Calculated properties

According to PBEsol, ordered LiTa0.5Nb0.5O3 (space group #12) (uniaxial strain ∥ [100]: +2.4%) has an average volume per atom of 12 Å3/atom.
At the EAM (force field) level, Fe2Pt2PdNi (space group Cm) (+1.2% uniaxial strain along [100]) shows an average volume per atom of 13 Å3/atom.
At the EAM (force field) level, Cu3Fe (space group #123) (+1.2% biaxial strain parallel to (001)) shows an average volume per atom of 12 Å3/atom.
At the PBE level, Mo2WZr3N6 (space group #156) (10 GPa) shows an average volume per atom of 11 Å3/atom.
According to GFN1-xTB (tight binding), ordered Ga0.75Al0.25P0.5As0.5 (space group #6) (+0.8% biaxial strain parallel to (001)) has an average volume per atom of 23 Å3/atom.
According to PBEsol, NiAs-type beryllium selenide has an average volume per atom of 14 Å3/atom.
At the rev-vdW-DF2 level, ordered Sn0.5Ge0.5S (space group #26) shows an average volume per atom of 23 Å3/atom.
According to PBE, Ta2HfC3 (space group #164) has an average volume per atom of 12 Å3/atom.
At the LDA level, AlGaP2 (space group P-4m2) (-2.25% uniaxial strain along [110]) shows an average volume per atom of 20 Å3/atom.
At the PBE level, CuMg4O5 (space group #87) shows an average volume per atom of 10 Å3/atom.
At the LDA level, 2H-AgInO2 (space group P63/mmc) (-1% biaxial strain in the (0001) plane) shows an average volume per atom of 14 Å3/atom. As measured, unstrained AgInO2 (R-3m) has a volume of 14.63 Å³/atom (diffraction).
At the PBE level, ordered Sn0.75Ge0.25O2 (space group #12) shows an average volume per atom of 12 Å3/atom.
According to PBEsol, Ni2Pd3VSiGe2 (space group #6) has an average volume per atom of 14 Å3/atom.
At the PBE+D3 level, RbK5S6 (space group #38) (-4.5% biaxial strain parallel to (100)) shows an average volume per atom of 30 Å3/atom.
According to PBE, Si4C3Ge (space group Amm2) has an average volume per atom of 13 Å3/atom.
According to PET-OMAD-S (machine-learned potential), GaTlSeTe (space group #99) has an average volume per atom of 25 Å3/atom.
According to PBE+U, Ba3Fe2TeO9 (space group P63mc) has an average volume per atom of 14 Å3/atom.
According to vdW-DF-C09, ordered ZnS0.5Se0.5 (space group #115) has an average volume per atom of 21 Å3/atom.
At the PBE level, TiSi (space group Cmmm) shows an average volume per atom of 15 Å3/atom.
At the PBE level, Ta2CuLiO6 (space group #146) shows an average volume per atom of 11 Å3/atom.
At the r2SCAN level, Cu3Pt2 (space group #164) shows an average volume per atom of 15 Å3/atom.
According to PET-MAD-S 1.6 (machine-learned potential), monoclinic AlGaO3 (-1.2% biaxial strain parallel to (010)) has an average volume per atom of 10 Å3/atom.
At the PET-OMAD-S (machine-learned potential) level, Sr6CN2Te (space group #123) (1.5 GPa) shows an average volume per atom of 24 Å3/atom.
At the SevenNet-0 (machine-learned potential) level, Pb2HfSnO6 (space group I4mm) (at 4 GPa) shows an average volume per atom of 14 Å3/atom.